Simulation summary

We ran r2SCAN on CsAsS2 (R-3m) and found that its volume is 26.0 Å³/atom.
We ran r2SCAN on B-type Y2O3 (+0.75% uniaxial strain along [100]) and found that its volume is 13.8 Å³/atom. In experiments on unstrained Y2O3 (Ia-3), the volume is 14.91 Å³/atom (diffraction).
We ran PBEsol on Mn2Fe2Ni (I4mm) (+1% uniaxial strain along [001]) (remark: doubtful) and found that its volume is 10.6 Å³/atom.
When CaCAs2 (R-3m) is calculated with MS2, the volume is 30.2 Å³/atom.
We ran PBEsol on VSe (P6_3/mmc) (-2% uniaxial strain along [0001]) (remark: not the ground state) and found that its volume is 16.6 Å³/atom. When unstrained VSe (P63/mmc) is measured, the volume is 16.59 Å³/atom (diffraction).
We ran OFR2 on IrRu3 (Pmmm) and found that its volume is 13.6 Å³/atom.
We ran SCAN on YScGa (P4/nmm) and found that its volume is 23.8 Å³/atom.
We ran r2SCAN+SOC on TiAgB (Cmcm) and found that its volume is 12.6 Å³/atom.
We ran PBEsol on BaWF6 (Fm-3m) (-2% uniaxial strain along [001]) and found that its volume is 22.8 Å³/atom.
We ran AM05 on Li2Sn2BrCl5 (P1) and found that its volume is 25.0 Å³/atom.
When ZnHfN2 (R-3m) is calculated with AM05, the volume is 13.5 Å³/atom.
When Hf2N (Pnnm) is calculated with MS0, the volume is 15.0 Å³/atom.